With r²SCAN, we obtain for orthorhombic MgGaAlO₄ in Imma, No. 74 a phononic thermal conductivity κph parallel to the crystallographic a axis at room temperature from the BTE at the r2SCAN level of 27.56 W/(m K), a b-axis lattice thermal conductivity at room temperature from the Boltzmann transport equation with r2SCAN of 23.10 W/(m K), a κL along c at room temperature (r2SCAN-BTE) of 22.99 W/(m K), a phonon MFP at 50% of cumulative κL at room temperature from the Boltzmann transport equation with r2SCAN of 150.5 nm, an isotopically pure average lattice thermal conductivity at room temperature (r2SCAN, BTE) of 24.92 W/(m K) and a four-phonon scattering rate of heat-carrying phonons normalized to their total rate at room temperature (Boltzmann equation, r2SCAN functional) of 2.0 %.

Calculations on hexagonal NaTaO₂ in P6₃/mmc, No. 194 with r²SCAN yield a phononic thermal conductivity κph parallel to the crystallographic a axis at room temperature from the BTE at the r2SCAN level of 65.13 W/(m K), a b-axis lattice thermal conductivity at room temperature from the Boltzmann transport equation with r2SCAN of 65.13 W/(m K), a κL along c at room temperature (r2SCAN-BTE) of 5.60 W/(m K), a phonon MFP at 50% of cumulative κL at room temperature from the Boltzmann transport equation with r2SCAN of 68.9 nm, an isotopically pure average lattice thermal conductivity at room temperature (r2SCAN, BTE) of 45.31 W/(m K) and a four-phonon scattering rate of heat-carrying phonons normalized to their total rate at room temperature (Boltzmann equation, r2SCAN functional) of 5.0 %.

With r²SCAN, we obtain for cubic ordered Cd₀.₁₂₅Zn₀.₈₇₅Se in F4̄3m, No. 216 a phononic thermal conductivity κph parallel to the crystallographic a axis at room temperature from the BTE at the r2SCAN level of 9.18 W/(m K), a b-axis lattice thermal conductivity at room temperature from the Boltzmann transport equation with r2SCAN of 9.18 W/(m K), a κL along c at room temperature (r2SCAN-BTE) of 9.18 W/(m K), a phonon MFP at 50% of cumulative κL at room temperature from the Boltzmann transport equation with r2SCAN of 130.5 nm, an isotopically pure average lattice thermal conductivity at room temperature (r2SCAN, BTE) of 9.56 W/(m K) and a four-phonon scattering rate of heat-carrying phonons normalized to their total rate at room temperature (Boltzmann equation, r2SCAN functional) of 16.0 %.

Calculations on GaN in P42/mnm with r²SCAN yield a phononic thermal conductivity κph parallel to the crystallographic a axis at room temperature from the BTE at the r2SCAN level of 134.07 W/(m K), a b-axis lattice thermal conductivity at room temperature from the Boltzmann transport equation with r2SCAN of 134.07 W/(m K), a κL along c at room temperature (r2SCAN-BTE) of 183.10 W/(m K), a phonon MFP at 50% of cumulative κL at room temperature from the Boltzmann transport equation with r2SCAN of 689.5 nm, an isotopically pure average lattice thermal conductivity at room temperature (r2SCAN, BTE) of 161.74 W/(m K) and a four-phonon scattering rate of heat-carrying phonons normalized to their total rate at room temperature (Boltzmann equation, r2SCAN functional) of 4.8 %. In the lab, GaN (P63mc) shows a thermal conductivity of 2 W/(cm K), or 200 W/(m K) (single crystal, 1e+18 carriers per cm³, in the basal plane, 298 K, n-type, laser flash) and a thermal conductivity of 200 W/(m K) (along c).

With r²SCAN, we obtain for hexagonal ThNiSn in P6₃mc, No. 186 a phononic thermal conductivity κph parallel to the crystallographic a axis at room temperature from the BTE at the r2SCAN level of 2.41 W/(m K), a b-axis lattice thermal conductivity at room temperature from the Boltzmann transport equation with r2SCAN of 2.41 W/(m K), a κL along c at room temperature (r2SCAN-BTE) of 2.24 W/(m K), a phonon MFP at 50% of cumulative κL at room temperature from the Boltzmann transport equation with r2SCAN of 24.2 nm, an isotopically pure average lattice thermal conductivity at room temperature (r2SCAN, BTE) of 2.37 W/(m K) and a four-phonon scattering rate of heat-carrying phonons normalized to their total rate at room temperature (Boltzmann equation, r2SCAN functional) of 6.0 %.

Calculations on monoclinic Zn₂BiSb₃ in P2₁/c, No. 14 with r²SCAN yield a phononic thermal conductivity κph parallel to the crystallographic a axis at room temperature from the BTE at the r2SCAN level of 4.30 W/(m K), a b-axis lattice thermal conductivity at room temperature from the Boltzmann transport equation with r2SCAN of 4.22 W/(m K), a κL along c at room temperature (r2SCAN-BTE) of 6.32 W/(m K), a phonon MFP at 50% of cumulative κL at room temperature from the Boltzmann transport equation with r2SCAN of 164.1 nm, an isotopically pure average lattice thermal conductivity at room temperature (r2SCAN, BTE) of 4.95 W/(m K) and a four-phonon scattering rate of heat-carrying phonons normalized to their total rate at room temperature (Boltzmann equation, r2SCAN functional) of 11.6 %.

Calculations on hexagonal CrN₂ in P6₃/mmc, No. 194 with r²SCAN yield a phononic thermal conductivity κph parallel to the crystallographic a axis at room temperature from the BTE at the r2SCAN level of 165.84 W/(m K), a b-axis lattice thermal conductivity at room temperature from the Boltzmann transport equation with r2SCAN of 165.84 W/(m K), a κL along c at room temperature (r2SCAN-BTE) of 203.99 W/(m K), a phonon MFP at 50% of cumulative κL at room temperature from the Boltzmann transport equation with r2SCAN of 141.6 nm, an isotopically pure average lattice thermal conductivity at room temperature (r2SCAN, BTE) of 191.32 W/(m K) and a four-phonon scattering rate of heat-carrying phonons normalized to their total rate at room temperature (Boltzmann equation, r2SCAN functional) of 0.8 %.

With r²SCAN, we obtain for tetragonal NiSi₃P₄ in I4̄2m, No. 121 a phononic thermal conductivity κph parallel to the crystallographic a axis at room temperature from the BTE at the r2SCAN level of 48.62 W/(m K), a b-axis lattice thermal conductivity at room temperature from the Boltzmann transport equation with r2SCAN of 48.62 W/(m K), a κL along c at room temperature (r2SCAN-BTE) of 41.94 W/(m K), a phonon MFP at 50% of cumulative κL at room temperature from the Boltzmann transport equation with r2SCAN of 228.2 nm, an isotopically pure average lattice thermal conductivity at room temperature (r2SCAN, BTE) of 48.30 W/(m K) and a four-phonon scattering rate of heat-carrying phonons normalized to their total rate at room temperature (Boltzmann equation, r2SCAN functional) of 4.5 %. As measured, NiSi3P4 (I-42m) has a thermal conductivity of 10 W/(m K) (polycrystal, 300 K, PPMS thermal transport option).

With r²SCAN, we obtain for monoclinic KLa₂Ga₃Ge₅As₄O₂ in Pm, No. 6 a phononic thermal conductivity κph parallel to the crystallographic a axis at room temperature from the BTE at the r2SCAN level of 7.51 W/(m K), a b-axis lattice thermal conductivity at room temperature from the Boltzmann transport equation with r2SCAN of 8.22 W/(m K), a κL along c at room temperature (r2SCAN-BTE) of 1.68 W/(m K), a phonon MFP at 50% of cumulative κL at room temperature from the Boltzmann transport equation with r2SCAN of 31.4 nm, an isotopically pure average lattice thermal conductivity at room temperature (r2SCAN, BTE) of 5.93 W/(m K) and a four-phonon scattering rate of heat-carrying phonons normalized to their total rate at room temperature (Boltzmann equation, r2SCAN functional) of 7.0 %.

Calculations on NiAs-type BaO with r²SCAN yield a phononic thermal conductivity κph parallel to the crystallographic a axis at room temperature from the BTE at the r2SCAN level of 4.23 W/(m K), a b-axis lattice thermal conductivity at room temperature from the Boltzmann transport equation with r2SCAN of 4.23 W/(m K), a κL along c at room temperature (r2SCAN-BTE) of 4.99 W/(m K), a phonon MFP at 50% of cumulative κL at room temperature from the Boltzmann transport equation with r2SCAN of 9.0 nm, an isotopically pure average lattice thermal conductivity at room temperature (r2SCAN, BTE) of 4.49 W/(m K) and a 4ph share of heat-carrying phonon scattering at room temperature in r2SCAN of 10 %. Experiment gives BaO (Fm-3m) a thermal conductivity of 2.3 W/(m K) (300 K) and a thermal conductivity of 3 W/(m K) (ceramic, 298 K).

With r²SCAN, we obtain for tetragonal GeS₂ in I4̄2d, No. 122 a phononic thermal conductivity κph parallel to the crystallographic a axis at room temperature from the BTE at the r2SCAN level of 6.57 W/(m K), a b-axis lattice thermal conductivity at room temperature from the Boltzmann transport equation with r2SCAN of 6.57 W/(m K), a κL along c at room temperature (r2SCAN-BTE) of 8.96 W/(m K), a phonon MFP at 50% of cumulative κL at room temperature from the Boltzmann transport equation with r2SCAN of 37.4 nm, an isotopically pure average lattice thermal conductivity at room temperature (r2SCAN, BTE) of 7.58 W/(m K) and a four-phonon scattering rate of heat-carrying phonons normalized to their total rate at room temperature (Boltzmann equation, r2SCAN functional) of 13.3 %.

With r²SCAN, we obtain for monoclinic Cu₂CdSnSe₃S in Cm, No. 8 (remark: without scattering by electrons) a phononic thermal conductivity κph parallel to the crystallographic a axis at room temperature from the BTE at the r2SCAN level of 5.38 W/(m K), a b-axis lattice thermal conductivity at room temperature from the Boltzmann transport equation with r2SCAN of 4.71 W/(m K), a κL along c at room temperature (r2SCAN-BTE) of 4.86 W/(m K), an isotopically pure average lattice thermal conductivity at room temperature (r2SCAN, BTE) of 4.89 W/(m K) and a largest principal value of the r2SCAN BTE lattice thermal conductivity tensor at room temperature of 5.39 W/(m K).